Computed values

yttrium zirconate in P-1, No. 2 by r2SCANh → volume 13.1 Å3/atom
LiZn2O2F in Cmc21, No. 36 by HSE06 hybrid DFT → theoretical smallest valence-to-conduction band separation at the same k-point 3.69 eV
CrIr2 intermetallic in Cmcm, No. 63 by r2SCAN meta-GGA → largest site-resolved magnetic moment 2.61 μB, μ_0M_s 0.14 T, magnitude of the spin polarization at the Fermi level 9 %, FM stabilisation energy against the most favourable competing order -175 meV per magnetic atom
AlTi4N3 in P63/mmc by r2SCAN meta-GGA → incompressibility 213 GPa; vs observed: bulk modulus 216 GPa (MAX phase)
FeCuGa in P63/mmc by r2SCAN meta-GGA → volume 12.7 Å3/atom
germanium dioxide in C2/m, No. 12 by r2SCAN, harmonic → lowest zone-centre optical mode frequency calculated with r2SCAN (negative if imaginary) 105 cm^-1, ω_max(Γ) (r2SCAN, no LO-TO splitting) 833 cm^-1, min. cell-doubling phonon freq. (r2SCAN, imaginary as negative) 31 cm^-1, largest imaginary phonon frequency (r2SCAN, given as negative, 0 if none) 0 cm^-1, highest lattice vibrational frequency from the r2SCAN meta-GGA 834 cm^-1, r²SCAN mean phonon frequency 448 cm^-1; vs observed: GeO2 (rutile-type, P42/mnm): highest zone-centre phonon 873 cm⁻¹ (300 K, micro-Raman spectroscopy)
iron cobalt boride (Fe2CoB2) in P4/mbm, No. 127 by r2SCAN meta-GGA → formation energy -0.24 eV/atom
MgB2O3F2 in P21 by HSE06 hybrid DFT → theoretical smallest valence-to-conduction band separation at the same k-point 9.24 eV
Mg3B2N4 in P21/m, No. 11 by r2SCAN meta-GGA → volume 12.4 Å3/atom
TiO(SO3) in P212121, No. 19 by r2SCAN+U+rVV10 → theoretical smallest valence-to-conduction band separation at the same k-point 2.48 eV
AuGaHfO3 in P21/c by r2SCAN meta-GGA → density 10.22 g/cc, energy above the convex hull of competing phases 70 meV per atom, E_coh 5.96 eV/atom
ruthenium trioxide in R-3c, No. 167 by r2SCAN+rVV10 → volume 10.7 Å3/atom
palladium gallium fluoride (PdGaF7) in C2, No. 5 by r2SCAN+rVV10 → formation energy -2.07 eV/atom
copper iron oxide (Cu3FeO3) in Pca21, No. 29 by r2SCAN+U → total magnetic moment per atom 0.00 μB/atom
Ca2CuNiN2 in P42/mnm by r2SCAN meta-GGA → volume 14.9 Å3/atom
yttrium thorium hydride (Y3ThH6) in R-3m, No. 166 by r2SCAN, harmonic → lowest zone-centre optical mode frequency calculated with r2SCAN (negative if imaginary) 66 cm^-1, ω_max(Γ) (r2SCAN, no LO-TO splitting) 1140 cm^-1, min. cell-doubling phonon freq. (r2SCAN, imaginary as negative) 34 cm^-1, largest imaginary phonon frequency (r2SCAN, given as negative, 0 if none) 0 cm^-1, highest lattice vibrational frequency from the r2SCAN meta-GGA 1144 cm^-1, r²SCAN mean phonon frequency 669 cm^-1
magnesium scandium zirconium nitride (MgScZrN3) in P3m1, No. 156, (01-12)-oriented surface by r2SCAN meta-GGA → surface formation energy 1.32 J/m2
Nb3N2 in R-3c by DFT (PBEsol) → total magnetic moment per atom 0.00 μB/atom
Fe4NiPt2 in I4/mmm, (105) surface by r2SCAN meta-GGA → WF 4.73 eV
strontium yttrium nickel oxide (SrY2NiO5) in Cmcm, No. 63 by r2SCAN+U (remark: the magnetic order is undecided) → total magnetic moment per atom 0.00 μB/atom
barium carbide (Ba2C) in Fm-3m, No. 225 by r2SCAN meta-GGA → total magnetic moment per atom 0.00 μB/atom
calcium palladium carbide (CaPd5C3) in P1, No. 1 by r2SCAN meta-GGA → volume 14.1 Å3/atom
zinc iron zirconium sulfide (ZnFeZrS7) in Pm, No. 6, ISPIN = 1 by r2SCAN+rVV10 → formation energy -0.73 eV/atom
manganese aluminum boride (MnAl2B6) in R-3m, No. 166 by r2SCAN meta-GGA → shear modulus 116 GPa, E-modulus 288 GPa
lutetium iron cobalt carbide (Lu2FeCoC2) in Pmmm, No. 47 by r2SCAN meta-GGA → largest site-resolved magnetic moment 1.96 μB, μ_0M_s 0.00 T, magnitude of the spin polarization at the Fermi level 0.00 %, FM stabilisation energy against the most favourable competing order -104.7 meV per magnetic atom
La3B2 in P4/mbm by r2SCAN meta-GGA → volume 24.5 Å3/atom
manganese cobalt silicide (MnCo2Si2) in C2/m, No. 12 by r2SCAN meta-GGA → formation energy -0.24 eV/atom
magnesium tantalum nitride (MgTa2N4) in Cmcm, No. 63 by r2SCAN meta-GGA → formation energy -1.21 eV/atom
sodium nickel indium oxide (NaNi2In3O7) in R-3m, No. 166 by r2SCAN+U → volume 14.2 Å3/atom
Ca3TbAlTi3O12 in Pc, No. 7, (1 1 -3)-oriented surface by r2SCAN meta-GGA → surface formation energy 1.42 J/m2
Sc2Mn3Ru in P63/mmc by r2SCAN meta-GGA → energy above the convex hull of competing phases 6 meV per atom
Cu2O(SeO4) in C2/c, No. 15, transition: Néel by HSE06 fit to orders → molecular-field Néel point (HSE06 fit to ordered spin states) 55 K, θ_CW (HSE06, fit to magnetic configurations) -5 K, magnon bandwidth W from a fit to HSE06 energies of magnetic configurations 41 meV, spin-wave speed c from a spin model fitted to HSE06 energies of magnetic orderings 5.7 km/s